Calculations on AuMoTi2 in Fm-3m, cubic with r2SCAN yield a cell volume per atom of 16.0 A^3/atom. With HSE03+SOC, we obtain for SrBa in P-3m1, trigonal a cell volume per atom of 62.2 A^3/atom. Measurements on unstrained GeTe (Fm-3m) find a volume of 26.81 Å³/atom (diffraction). With PBEsol, we obtain for rhombohedral GeTe ((10-10) biaxial strain, ε = -0.8%) a cell volume per atom of 25.9 A^3/atom. Calculations on VK3Se4 in I-43m, cubic with PBEsol yield a cell volume per atom of 30.1 A^3/atom. Calculations on PtTa in Pmma, orthorhombic with OFR2 yield a cell volume per atom of 16.0 A^3/atom. With PBEsol, we obtain for PtSeO4 in I-4, tetragonal a cell volume per atom of 13.6 A^3/atom. With r2SCAN, we obtain for Al3RuNb2 in P63/mmc, hexagonal a cell volume per atom of 15.5 A^3/atom. Experiment gives unstrained SrC2 (I4/mmm) a volume of 19.09 Å³/atom (diffraction). Calculations on tetragonal SrC2 in I4/mmm (-4.5% biaxial strain in the (001) plane) with r2SCAN yield a cell volume per atom of 17.6 A^3/atom. Calculations on Rb3TeH in Pm-3m, cubic with r2SCAN yield a cell volume per atom of 35.2 A^3/atom. Calculations on Ta2VFeCo2 in C2/m with MACE-MPA-0 (machine-learned potential) yield a cell volume per atom of 13.4 A^3/atom. Calculations on ZnCd2SSe2 in P3m1, trigonal with PBEsol yield a cell volume per atom of 25.0 A^3/atom. Calculations on Ti2In2O7 in C2/m, monoclinic with SevenNet-0 (machine-learned potential) yield a cell volume per atom of 14.2 A^3/atom. Calculations on In5RhSc in P4/mmm, tetragonal with PBEsol yield a cell volume per atom of 21.3 A^3/atom. Calculations on Mo3Nb2Ta in P4/mmm, tetragonal with PET-OMAD-S (machine-learned potential) yield a cell volume per atom of 16.3 A^3/atom. Calculations on Al4Au4VNb3 in C2/m, monoclinic with PBEsol yield a cell volume per atom of 16.1 A^3/atom. With BEEF-vdW, we obtain for Pt5NiTi in P4/mmm, tetragonal a cell volume per atom of 16.1 A^3/atom. With HSE06, we obtain for SnZnTi6 in Pm-3, cubic a cell volume per atom of 16.9 A^3/atom. With BEEF-vdW, we obtain for AgLaSb2 in P4/nmm, tetragonal a cell volume per atom of 27.4 A^3/atom. With PBEsol, we obtain for H4SnNBr3 in R3, rhombohedral a cell volume per atom of 21.2 A^3/atom. Experiment gives unstrained CoPt (P4/mmm) a volume of 13.34 Å³/atom (diffraction). With revTPSS, we obtain for L10 CoPt in P4/mmm (-1% uniaxial strain along [001]) a cell volume per atom of 13.0 A^3/atom. Calculations on PtRhB2 in I-4m2 (at 3 GPa) with PET-MAD-S 1.6 (machine-learned potential) yield a cell volume per atom of 13.1 A^3/atom. With r²SCAN+D3(BJ), we obtain for RhBr3 in C2/m (at 2 GPa) a cell volume per atom of 24.3 A^3/atom. As measured, SrP2O6 (P21/c) has a volume of 13.76 Å³/atom (diffraction). With r2SCAN, we obtain for SrP2O6 in P-31m a cell volume per atom of 10.9 A^3/atom. With PBEsol, we obtain for CaMgLa2 in Pmm2 a cell volume per atom of 32.2 A^3/atom.